Computed values

Compound; Symmetry; Case; Method; Remark; Result; expt.
MgZn2Se3; Pmm2; -; SevenNet-0 (machine-learned potential); -; volume 25 Å^3/atom; -
Hf2TiVSi4; Pmm2; -; MACE-MPA-0 (machine-learned potential); without LO-TO splitting; top zone-centre optical mode 368 1/cm; -
Sn2NbZrO6; P4/mmm; -; SevenNet-0 (machine-learned potential); -; volume 14 Å^3/atom; -
TiGe; Fm-3m; -; optB88-vdW; -; "mean density of states in a window of roughly ±0.2 eV centred on EF 0.291 states/eV per atom; mean Fermi speed 3.714 10⁵ m/s"; -
NaMnO2 (sodium manganese dioxide); P-1; under uniaxial strain of +1% in the [001] direction; HSE03; -; calculated band gap 3.7 eV; -
SnSi2O6; C222; [010] axis strained by +3%, remaining dimensions unchanged; DFT-PBEsol; -; "mean nearest-neighbor separation 1.660 Å; minimum first-shell coordination distance d_min of O 1.622 Å; distance from oxygen to the furthest atom in its first coordination sphere 1.629 Å"; -
TiO2 (titania); Pnma; -; DFT (LDA); doubtful: it includes the strain energy of another functional's geometry; relative energy (rutile phase = 0) 91.36 meV per atom; -
TaMo2N3; P63/mmc; -; PBE+SOC; -; volume 10 Å^3/atom; -
PbSrZr2O6; Cm; -; DFT-PBE; doubtful; hole effective mass mh* harmonically averaged over directions 1.642 m0; -
Cd3PbS2Se2; Pm; -; PET-OMat-S (machine-learned potential); -; minimum optical phonon frequency ω_min at the Γ point (imaginary modes negative) 26.66 1/cm; -
TiGe2O6; C222; using the SnGe2O6 cell parameters; DFT-PBEsol; -; "mean nearest-neighbor separation 1.760 Å; average Ti-site bond length (4 nearest neighbors) 1.812 Å"; -
IrNiSi4; P4/mmm; -; DFT-PBEsol; -; E_f -0.5 eV/atom; -
BAlNSb; P3m1; at 4 GPa; PET-OMAD-S (machine-learned potential); -; volume 14 Å^3/atom; -
D022 tantalum trialuminide; -; -; RPBE; -; volume 16 Å^3/atom; volume = 15.75 Å³/atom (293 K, diffraction)
bcc iron; Im-3m; P = 8 GPa; DFT (r2SCAN); -; "mean density of states in a window of roughly ±0.2 eV centred on EF 0.720 states/eV per atom; mean Fermi speed 4.430 10⁵ m/s; spin polarisation in the vicinity of the Fermi level -65.80 %; highest spin magnetic moment among all atomic sites 2.631 μ_B; directionally averaged bare plasma frequency 6.906 eV; direction-averaged ρλ 6.504 10⁻¹⁶ Ω m²"; Fe (Im-3m) at ambient pressure: ordered moment = 2.18 μB (for Fe, net of 3d and 4s parts, neutron diffraction), plasma energy = 3.94 eV (from infrared Drude fit, optical)
ZnCr2O4; Fd-3m; +2.4% biaxial strain in the (001) plane; DFT-PBEsol; not the ground state; "highest spin magnetic moment among all atomic sites 2.396 μ_B; energy relative to the unstrained structure 9.087 meV per atom; mean in-plane stress σ∥ (positive = tensile) 5.919 GPa"; -